Calculated properties

With DFT-LDA, we obtain for Ge$_2$SnMgO$_4$ [P4mm] a volume per atom of 15 Å3/atom.

Experimentally, SbTeI (C2/m) has a volume of 34.63 Å³/atom (diffraction). Calculations on SbTeI [P2$_1$/c] with rev-vdW-DF2 yield a volume per atom of 39 Å3/atom.

With GFN1-xTB (tight binding), we obtain for CuPt-ordered Ga2PAs [R3m] (-1.5% uniaxial strain along [0001]) a volume per atom of 23 Å3/atom.

Calculations on Li$_2$TaVO$_6$ [R3] (+1% uniaxial deformation along [0001]) with GGA-PBE yield a volume per atom of 10 Å3/atom.

Calculations on MnS2 [Pa-3] with GGA-PBEsol yield a volume per atom of 13 Å3/atom.

Calculations on Nb$_2$W$_2$Mo [C2/m] ((001) plane strained biaxially by -1%) with DFT-LDA yield a volume per atom of 16 Å3/atom.

As measured, PbZrO3 (Pbam) has a volume of 14.25 Å³/atom (300 K, diffraction). Calculations on PbZrO$_3$ [Pbam] with r2SCAN meta-GGA yield a volume per atom of 14 Å3/atom.

Measurements on unstrained InSb (F-43m) find a volume of 33.98 Å³/atom (diffraction). With PET-OMAD-S (machine-learned potential), we obtain for InSb [Immm] ((100) plane strained biaxially by -1.5%) a volume per atom of 26 Å3/atom.

Calculations on GeYSbS$_4$ [I-4m2] (under 1 GPa) with PET-MAD-S 1.6 (machine-learned potential) yield a volume per atom of 23 Å3/atom.

Calculations on InAl$_2$GaN$_3$Sb [P1] with GGA-PBEsol yield a volume per atom of 15 Å3/atom.

With PET-MAD-S 1.6 (machine-learned potential), we obtain for WMo2 [Fmmm] a volume per atom of 16 Å3/atom.

Calculations on Ti$_2$TaNbO$_8$ [Pm] ((100) plane strained biaxially by +0.8%) with PET-OMat-S (machine-learned potential) yield a volume per atom of 12 Å3/atom.

Calculations on Ba$_3$SmCrTe$_6$ [R-3c] with GGA-PBE yield a volume per atom of 36 Å3/atom.

Calculations on PbSnSTe [R3m] with GGA-PBE yield a volume per atom of 30 Å3/atom.

Measurements on NaAg2 (Fd-3m) find a volume of 20.72 Å³/atom (diffraction). Calculations on NaAg$_2$ [Fd-3m] with GGA-PBE yield a volume per atom of 22 Å3/atom.

With BLYP, we obtain for Pb$_3$HfTi$_2$O$_9$ [Cmmm] a volume per atom of 14 Å3/atom.